DFT results

crystal & symmetry & system & functional & mean atomic volume [Å^3/atom] & lab value \\
\hline
MgYCuGa & F-43m & - & r²SCAN+D3(BJ) & 18.6 & - \\
ilmenite-type GeMgO$_{3}$ & R-3 & - & TM & 9.8 & volume = 9.67 Å³/atom (diffraction) \\
Bi$_{2}$Mn$_{2}$Sr & I4/mmm & at 0.5 GPa & r²SCAN & 28.0 & - \\
PdNi3Si4 & Amm2 & +2% biaxial strain in the (100) plane & GGA-PBEsol & 12.1 & - \\
Ag$_{2}$O & Fm-3m & - & GGA-PBEsol & 15.0 & Ag2O (Pn-3m): volume = 17.50 Å³/atom (diffraction) \\
Se$_{2}$Si & P2$_{1}$/c & - & rVV10 & 27.0 & Se2Si (Ibam): volume = 28.28 Å³/atom (diffraction) \\
GaSiSr$_{2}$ & Amm2 & - & MS2 & 29.4 & - \\
Bi$_{2}$CsF$_{7}$ & Cmmm & at 5 GPa & MS0 & 18.2 & - \\